DFT results

At the r²SCAN level, CdHg5S6 [P31m] shows an average volume per atom of 25.9 A^3/atom.
At the PBE+D3(BJ) level, monoclinic W2MoReS8 (tungsten molybdenum rhenium sulfide) [Pm] shows an average volume per atom of 17.1 A^3/atom.
At the GGA-PBE level, neutral Sn_Pb (site 2 of 2) in orthorhombic Pb3Ti2SnO9 (lead titanium tin oxide) [Cmm2] (30 atoms/cell) shows an average displacement of first-nearest-neighbor atoms away from the defect site of 0.027 Å and a maximum atomic displacement in the host lattice of 0.191 Å.
At the PBEsol+D3 level, a two-dimensional structure of monoclinic SnSSe [C2/m] (1 ML) shows a reciprocal of the direction-averaged inverse hole effective mass of 0.492 m₀.
At the AM05+U level, Li8SbAsV2O12 [C2] (remark: not the ground state) shows a maximum atom-resolved spin moment of 1.891 Bohr magnetons.
According to GGA-PBE, the (10-10) surface of delafossite CuInO2 [R-3m] (5.8 Å film) has a γ_surf of 1.18 J m-2.
At the PBE+D3(BJ) level, orthorhombic Au4BrCl3 [Imm2] shows a m_e* of 0.19 m₀.
At the GGA-PBEsol level, Na3AsS2Se2 [P21] shows a m_e* of 0.50 m₀.
At the GGA-PBE level, the (100) surface of CsLiBr2 [P4/nmm] (7.8 Å film) shows a valence band maximum below the vacuum level of 5.84 eV.
At the GGA-PBE level, orthorhombic HfTi3Si8 (hafnium titanium silicide) [Amm2] shows a mean density of states in a window of roughly ±0.4 eV centred on E_F of 0.288 states/eV per atom.
According to r²SCAN, NiAs-type PtSn [P63/mmc] has an average volume per atom of 20.3 A^3/atom. Experimentally, it has a volume of 19.81 Å³/atom (diffraction).
According to MACE-MPA-0 (machine-learned potential), trigonal Cd2AsBr [P3m1] has an average volume per atom of 28.1 A^3/atom.
According to DFT-LDA, 2H-NbS2 [P63/mmc] has a mean density of states in a window of roughly ±0.2 eV centred on E_F of 0.854 states/eV per atom.
According to GGA-PBE, neutral C_Si in cubic Si4Ge3C [P-43m] (64 atoms/cell) has a mean density of states in a window of roughly ±0.4 eV centred on E_F of 0.119 states/eV per atom.
According to GGA-PBEsol, a rhombohedral Pt-Cu compound PtCu4(10-11) slab [R-3m] (t_film = 6.8 Å) has an average nearest-neighbor distance ⟨d_NN⟩ of 2.462 Å, a height difference between the highest and lowest nuclei in the film of 5.942 Å and a minimum atomic pair distance r_min of 2.428 Å.
According to DFT-LDA, tetragonal Nb-W-Mo compound Nb2W2Mo [I4/mmm] has an a-axis lattice constant of 3.169 Å and a lattice parameter c of 15.93 Å.
At the SCAN level, WMo3S6Se2 [Cm] shows a theoretical max. energy gap near E_F of 0.967 eV and a theoretical HOMO-LUMO energy gap ΔE_HL of 0.967 eV.
According to GGA-PBEsol, orthorhombic Na4Mg2SeS3 [Fmm2] has a mass density of 2.073 g cm⁻³, an average nearest-neighbor distance ⟨d_NN⟩ of 2.638 Å, an a-axis lattice constant of 8.845 Å, a b of 8.870 Å, a lattice parameter c of 12.90 Å and an average nearest-neighbor distance around Se (CN = 6) of 2.770 Å.
At the GGA-PBEsol level, trigonal Co2NiSi6 (cobalt nickel silicide) [P-3m1] shows an enthalpy of formation of -0.55 eV atom⁻¹.
At the GGA-PBEsol level, Se_Te in cubic Cd3HgTe4 (cadmium mercury telluride) [P-43m] (1 of 16 replaced) shows a substitution energy E_sub of -0.24 eV.
According to r2SCAN+D3(BJ), Bi_Sn (next to 3 S and 3 Se) in trigonal TiSn2S3Se3 [P3m1] (dopant: Bi, 25%) has a mean density of states in a window of roughly ±0.4 eV centred on E_F of 0.185 states/eV per atom.
At the GGA-PBE level, Bi substituting for Ge in Si4GeC3 [Cmm2] (under -3% of biaxial strain in the (110) plane (on the ordered crystal's own axes), 1 in 4) (remark: doubtful) shows a mean density of states in a window of roughly ±0.4 eV centred on E_F of 0.132 states/eV per atom.
At the PBEsol+D3(BJ) level, the (11-20) surface plane of trigonal CdZnSe2 (cadmium zinc selenide) [P3m1] (t_film = 10.3 Å) (remark: doubtful: it includes the strain energy of another functional's geometry) shows a γ_surf of 0.52 J m-2.
According to PET-OMAD-S (machine-learned potential), Ag2PdSn [Pmmn] (remark: without LO-TO splitting) has a top zone-centre optical mode of 180 1/cm.